Calculated properties

tetragonal Al2GeSe in I-42d, No. 122, biaxially strained by -0.8% in the (001) plane
functional: HSE06 hybrid DFT
atomic volume: 24 A^3/atom

tetragonal Cu3Co3Fe2 in P-4m2, No. 115, +2% [110] uniaxial strain, lateral dimensions fixed
functional: DFT (PBEsol)
remark: doubtful
E_strain: 4.187 meV atom⁻¹

δ′-Ti2N, biaxially strained by +0.75% in the (110) plane
functional: v2-sregTM
density of states within about 0.2 eV of the Fermi energy: 0.429 states/eV per atom

monoclinic In2BPAs2 in Pm, No. 6
functional: DFT (PBEsol)
atomic volume: 22 A^3/atom

tetragonal Pt4ErSr2Si3 in P-4m2, No. 115
functional: DFT (PBEsol)
atomic volume: 20 A^3/atom

trigonal RuCoF6 in P312, No. 149
functional: DFT (PBEsol)
atomic volume: 12 A^3/atom

cubic NiSeS in P213, No. 198
functional: BEEF-vdW
density of states within about 0.4 eV of the Fermi energy: 0.715 states/eV per atom

trigonal WNb5C3N3 in P3m1, No. 156
functional: DFT (PBEsol)
density of states within about 0.4 eV of the Fermi energy: 0.381 states/eV per atom

tetragonal Ni4CoFe3 in P4/mmm, No. 123
functional: DFT (PBEsol)
density of states within about 0.2 eV of the Fermi energy: 0.762 states/eV per atom
spin polarization near the Fermi level: -47.17 %
max. atomic spin moment ms: 2.536 Bohr magnetons
MAE per atom (> 0 for easy axis): 0.036 meV atom⁻¹
K_MCA (> 0 for an easy axis): 0.540 MJ/m³
local orbital moment on the most magnetic species: 0.052 Bohr magnetons

hexagonal ZnPbOTe in P63mc, No. 186
functional: DFT (PBEsol)
atomic volume: 23 A^3/atom

rhombohedral Al2GaB2Sb5 in R3m, No. 160
functional: DFT (PBEsol)
atomic volume: 24 A^3/atom

GaBPAs in R3m
functional: r2SCAN meta-GGA
computed minimum vertical band gap: 0.586 eV

orthorhombic AlCuAgCo in Pmmm, No. 47
functional: r2SCAN meta-GGA
remark: doubtful: a missing or small moment may come from starting with too little spin, or none
calculated density: 8.229 g/cm3
mean nearest-neighbour distance: 2.558 Å
unit-cell parameter a: 3.612 Å
unit-cell parameter b: 3.623 Å
c-axis lattice parameter: 3.968 Å
average of the 12 shortest interatomic distances from the Co site: 2.642 Å

Ir3Ge in Pm-3m, on the lattice of Ni3Ge
functional: MS2
density of states within about 0.2 eV of the Fermi energy: 0.724 states/eV per atom
avg. Fermi velocity vF: 3.645 10⁵ m/s

In2Al4N3As3 in Cm
functional: DFT (PBEsol)
atomic volume: 17 A^3/atom

hexagonal Hg3Ir2Sc3 in P-62m, No. 189, with the lattice vectors of Sc3Ir2Ag3
functional: DFT (PBEsol)
density of states within about 0.2 eV of the Fermi energy: 0.685 states/eV per atom
Voigt–Reuss–Hill shear modulus: 50.71 GPa
polycrystalline Young's modulus (Hill): 136.8 GPa
C11: 236.8 GPa
C12: 125.8 GPa
C13: 122.8 GPa

InTe, nanosheet, with the lattice vectors of InSe
functional: HSE06@PBE
CBM depth below vacuum: 3.4 eV

Eu3HgSTe3 in R3m, +2% biaxial strain in the (11-20) plane
functional: DFT (PBEsol)
density of states within about 0.2 eV of the Fermi energy: 1.934 states/eV per atom
spin polarization near the Fermi level: 91.60 %
max. atomic spin moment ms: 6.800 Bohr magnetons
E_strain: 4.897 meV atom⁻¹
average in-plane stress (tensile positive): 1.317 GPa

rhombohedral GeBi2Se2Te2 in R-3m, No. 166, at a pressure of 6 GPa
functional: HSE12s
remark: doubtful
density of states within about 0.2 eV of the Fermi energy: 0.387 states/eV per atom

monoclinic Be2KF5 in C2, No. 5, +0.5% uniaxial strain parallel to [001]
functional: r2SCAN meta-GGA
atomic volume: 13 A^3/atom

orthorhombic Zn3Pt5 in Pbam, No. 55
functional: DFT-LDA
remark: doubtful: it includes the strain energy of another functional's geometry
formation enthalpy: -0.5 eV per atom

tetragonal FeCr4 in I4/m, No. 87
functional: r²SCAN+rVV10
remark: doubtful: it includes the strain energy of another functional's geometry
formation enthalpy: 0.3 eV per atom

triclinic C3H7NO2 in P-1, No. 2
functional: PET-OMAD-S+D3(BJ) (machine-learned potential)
atomic volume: 9 A^3/atom
lab value: volume = 9.91 Å³/atom (diffraction)

CuAu-type In0.5Ga0.5P, biaxially strained by +1.2% in the (001) plane
functional: DFT-LDA
orientationally averaged effective hole mass (harmonic average): 0.138 mₑ